Simulation summary

* LaAlGe [I41md]: r2SCAN calculated electronic band gap 0.00 eV [measured: band gap 0 eV (a metal, no gap)]
* Ag2In2SiSe6 [Cc]: r2SCAN+rVV10 calculated electronic band gap 0.85 eV [measured: band gap 1.76 eV (100 K, optical absorption edge)]
* BaS3 [P-421m, No. 113]: HSE06 calculated electronic band gap 2.47 eV [measured: BaS3 (P-421m): band gap 2.51 eV (nanostructure, diffuse reflectance)]
* Ag2BaSn2 [I4/mmm, No. 139]: r2SCAN calculated electronic band gap 0.00 eV
* CsO8S2Sc [P-3m1, No. 164]: HSE06 calculated electronic band gap 6.23 eV
* BaO4Y2 [Pnma, No. 62]: PBE0 calculated electronic band gap 5.60 eV
* γ-O8P2Zn3: HSE06 calculated electronic band gap 5.67 eV
* ordered Hg0.25Zn0.75Te [Pmn21, No. 31]: DD-RSH-CAM with spin-orbit coupling calculated electronic band gap 1.76 eV
* zinc-blende InSb [F-43m, No. 216]: HSE06 (remark: without spin-orbit coupling) calculated electronic band gap 0.26 eV [measured: band gap 0.23 eV (zinc blende, literature experimental data extrapolated to 0 K)]
* ordered Ga0.5Al0.5Sb [R3m, No. 160]: G0W0 with spin-orbit coupling calculated electronic band gap 0.88 eV
* KLi3TiO4 [P-1]: r2SCAN calculated electronic band gap 5.30 eV
* Ce3Cu4Ge4 [Immm, No. 71]: r2SCAN calculated electronic band gap 0.00 eV